First-principles data

Compound & Symmetry & Functional & Total magnetic moment per atom [μ_B/atom] & expt. \\
\hline
AuRu2O3F6 & Cm & r²SCAN & 0.08 & - \\
Ba2GdSbO6 & R-3 & r²SCAN & 0.70 & - \\
Mn6AlSi & P4/mmm & r²SCAN & 0.38 & - \\
TlMnRhSe3 (thallium manganese rhodium selenide) & Cmcm & r²SCAN & 0.00 & - \\
CaHf2TiN4 & Imma & r²SCAN & 0.00 & - \\
Y3CoAl3 intermetallic & C2/m & r²SCAN & 0.00 & - \\
Na2AcPuO6 (sodium actinium plutonium oxide) & P2_1/c & r²SCAN & 0.00 & - \\
CuMgO2 (copper magnesium oxide) & Cmme & r²SCAN & 0.00 & - \\
Am2AuP2O & C2/m & r²SCAN & 2.04 & - \\
CrNiRhIr & Pmm2 & r²SCAN & 0.14 & - \\
Fr2NiI4 (francium nickel iodide) & P2_1/m & r2SCAN+U+rVV10 & 0.00 & - \\
Mg3VO4 & Pm-3m & r2SCAN+U & 0.00 & - \\
Ca7CuPt2O12 (calcium copper platinum oxide) & C2 & r²SCAN & 0.05 & - \\
SrRuO3 (strontium ruthenium oxide) & P6_3/mmc & r²SCAN & 0.00 & SrRuO3 (Pnma): net moment 0.324 μB/atom (roughly, extrapolated to 0 K, by SQUID magnetometry, on a single crystal) \\
VCoAl2 intermetallic & P4/mmm & r²SCAN & 0.00 & - \\
Ba3Nb2MoO9 (barium niobium molybdenum oxide) & P-3m1 & r2SCAN+U & 0.13 & - \\
Mn2AsO6 & P4_2/mnm & r2SCAN+U & 0.78 & - \\
Sc4InSbO & Cmcm & r²SCAN & 0.23 & - \\
Mg3Rh4Cu intermetallic & Pmmm & r²SCAN & 0.00 & - \\
Sr2IrAl2 intermetallic & R-3m & r²SCAN & 0.10 & - \\
Ba3Mg intermetallic & Cmcm & r²SCAN & 0.06 & - \\
C16H20CoMo6N6O22 & P-1 & r2SCAN+rVV10 & 0.04 & - \\
Cs2NiCrS4 (cesium nickel chromium sulfide) & Fddd & r2SCAN+rVV10 & 0.00 & - \\
SrNpF6 & Fm-3m & r2SCAN+U & 0.38 & - \\
CaNiCoF6 & P42nm & r2SCAN+U & 0.11 & - \\
Sc12Co6Ru intermetallic & Im-3 & r²SCAN & 0.06 & - \\
Cs2MgVCl6 (cesium magnesium vanadium chloride) & P-3m1 & r2SCAN+U+rVV10 & 0.00 & - \\
PbCrNbO6 (lead chromium niobium oxide) & P-31c & r2SCAN+U & 0.00 & - \\
K2RuBr2Cl4 & Fmmm & r2SCAN+rVV10 & 0.00 & - \\
Ba2NiBr6 (barium nickel bromide) & P2_1/c & r2SCAN+U+rVV10 & 0.00 & - \\
K4RhO4 (potassium rhodium oxide) & C2/m & r²SCAN & 0.00 & - \\
W3Mn20C6 (tungsten manganese carbide) & R-3m & r²SCAN & 0.00 & - \\